Computed values

rVV10 predicts that C₃₀H₁₆N₉ in No. 2 (at 1 GPa) has a largest spin moment on one atom of 0.039 μB.
MACE-MPA-0 (machine-learned potential) gives Sc6WO12 in R-3 (+2% uniaxial strain along [1-100]) a volume of 11.8 Å³/atom. As measured, unstrained Sc6WO12 (R-3) has a volume of 11.66 Å³/atom (diffraction).
r2SCAN predicts that ScBiO₃ in No. 12 has an energy of formation of -2.57 eV/atom.
PBEsol predicts that UCu₂Ge₂ in No. 139 has a lattice constant a of 3.972 Å, a lattice constant c of 10.28 Å, a density of 10.45 g/cm³ and a mean distance to the nearest neighbour of 2.531 Å. When UCu2Ge2 (I4/mmm) is measured, a = 4.058, c = 10.207 Å (ThCr2Si2 type).
PBEsol predicts that IrCo₅Al₆ in No. 65 has a lattice constant a of 4.041 Å, a lattice constant b of 12.12 Å, a lattice constant c of 5.715 Å, a density of 7.699 g/cm³ and a mean distance to the nearest neighbour of 2.440 Å.
PBEsol predicts that MnFe₃PtNi₃ in No. 115 has a volume of 11.4 Å³/atom.
rev-vdW-DF2 gives C2H6Cl5SeTa in Cmc21 (at 2 GPa) (remark: doubtful) a mean electron mass of 3.57 m_e.
HSE06 predicts that KBa2BiO5 in Immm (-1.5% biaxial strain in the (010) plane) has a volume of 18.3 Å³/atom.
HSE06 predicts that ZrSnPtS6 in P3m1 (remark: doubtful: it includes the strain energy of another functional's geometry) has an energy of formation of -0.84 eV/atom.
r2SCAN gives fcc Ag a lattice constant a of 4.105 Å, a density of 10.36 g/cm³, a mean distance to the nearest neighbour of 2.902 Å, a shortest distance from Ag to its first shell of neighbours of 2.902 Å and a longest distance from Ag to its first shell of neighbours of 2.902 Å. Experiment gives it a = 4.086 Å (fcc, 298 K) and a density of 10.5 g/cm³ (bulk).
HSE06 gives Ba₄Mg₄AsP₃O₂ in No. 38 a longest distance from O to its first shell of neighbours of 2.175 Å.
r2SCAN+D3(BJ) gives Kr in P63/mmc (+1% uniaxial strain along [1-100]) a calculated band gap of 8.04 eV. Experimentally, unstrained Kr (solid, Fm-3m) has a band gap of 11.7 eV.